Compound, Symmetry, System, Theory, Remark, Result, experiment
A-type yttrium(III) oxide, -, [11-20] axis strained uniaxially by -3%, DFT-LDA, -, mh* (harmonic average over directions) 0.888 m0, -
copper germanide, #221, pressurized to 9 GPa, MS-B86bl, -, computed Eg 0.00 eV, -
Mn4HgGaC2, #187, in the ferromagnetic phase, r2SCAN meta-GGA, -, magnetic moment per atom 1.28 μB/atom, -
SnSi5C6, P-4m2, -, PET-MAD-S 1.6 (machine-learned potential), without LO-TO splitting, highest phonon wavenumber at q = 0 (without LO–TO splitting) 878 1/cm, -
double perovskite strontium aluminum tantalate, #225, "+2% uniaxial deformation along [110], cell otherwise fixed", WC, -, "computed direct gap Eg,dir 3.534 eV", -
SnSi7C3Ge5, #160, -, DFT (PBEsol), -, volume 17.6 Å³/atom, -
vanadium aluminum carbide MAX phase, -, -, DFT (PBEsol), -, E_form -0.58 eV per atom, "formation enthalpy = -188.3 kJ/mol (298 K, from measured equilibrium temperature)"
TiNbV2N4, P4/mmm, -, r2SCAN meta-GGA, -, lattice parameter a 2.995 Å; lattice parameter c 8.448 Å; crystallographic density Dx 6.546 g/cc; mean nearest-neighbour (NN) spacing 2.082 Å; shortest center-to-vertex distance in the Ti coordination polyhedron 2.071 Å; longest Ti bond length in the first coordination shell 2.118 Å, -
rutile SnO2, P42/mnm, -, GLLB-SC, -, electron effective mass m* 0.25 m0, electron mass = 0.3 m_e (density-of-states)
Ga2Al5P7, R3m, -, HSE06 hybrid DFT, -, "computed direct gap Eg,dir 3.018 eV", -
SmFeGe, #129, -, r2SCAN meta-GGA, -, magnetic moment per atom 2.82 μB/atom, -
La2Pt2SiGe3, Amm2, -3% uniaxial strain along [001], PET-OMat-S (machine-learned potential), -, E_strain 5.630 meV per atom; axial stress under uniaxial loading (tensile positive) -2.905 GPa, -
mercury tetraborate, #63, -, r2SCAN meta-GGA, -, Debye temperature from elastic constants 695.4 K, -
Ta5Nb5Mn2, #25, Pmm2 atomic arrangement with 52% mixed pairs, OFR2, doubtful: it includes the strain energy of another functional's geometry, E_form 0.00 eV per atom, -
Ca2BiInS5, #36, pressurized to 4 GPa, HSE06 hybrid DFT, -, volume 22.0 Å³/atom, -
ZrSe, #194, -, SOGGA, -, bulk modulus B 135 GPa, -